Calculated properties

1. KCu2S2 (Pnnm): r²SCAN, from the optical spectrum ωp,intra 3.05 eV
2. Y2AsO4(N3) (P-1): r²SCAN+rVV10 static relative permittivity 10
3. ZnGeTe2 (#156): r²SCAN+rVV10 (remark: without LO-TO splitting) highest phonon wavenumber at q = 0 (without LO–TO splitting) 186 cm⁻¹
4. cubic CsK2Sb, temperature: 600, doping: 21: r²SCAN conductivity effective mass m*c at 600 K for an electron concentration of 10²¹ cm⁻³ 0.45 m0, complexity factor Nv*K* for n-type doping of 10²¹ carriers/cm³ at 600 K 3.3, best-axis power factor S²σ at optimal electron doping at 600 K for a relaxation time of 10 fs 27.5 μW/(cm K²), hole transport effective mass at 600 K and a carrier density of 10²¹ cm⁻³ 1.51 m0, p-type Fermi surface complexity factor Nv*K* (10²¹ cm⁻³, 600 K) 2.6, maximum p-type power factor along the best axis at 600 K (τ = 10 fs) 40.9 μW/(cm K²)
5. LiPtAl2 (#225): r²SCAN volume per atom 14 A^3/atom [expt.: volume 13.44 Å³/atom (diffraction)]
6. NaYCl4 (#13): r²SCAN+rVV10 volume per atom 27 A^3/atom
7. MgF2 (#205): HSE magnetic moment 0.0 μB per atom
8. CsInS2 (#15): r²SCAN+rVV10 magnetic moment 0.0 μB per atom
9. kesterite Cu2ZnSnSe4 (I-4): r²SCAN volume per atom 23 A^3/atom [expt.: Cu2ZnSnSe4 (I-42m): volume 22.93 Å³/atom (diffraction)]
10. La2O2Te (I4/mmm): an optimally tuned hybrid (PBE-based) tuned short-range Fock exchange fraction α 32.2 %, second central moment of the Wannier function used in the tuning procedure 3.34 Å²
11. Sm3SbO7 (#38): r²SCANh (remark: 4f moments left out) magnetic moment 0.0 μB per atom
12. CuAu-ordered Ga2SbAs: HSE volume per atom 26 A^3/atom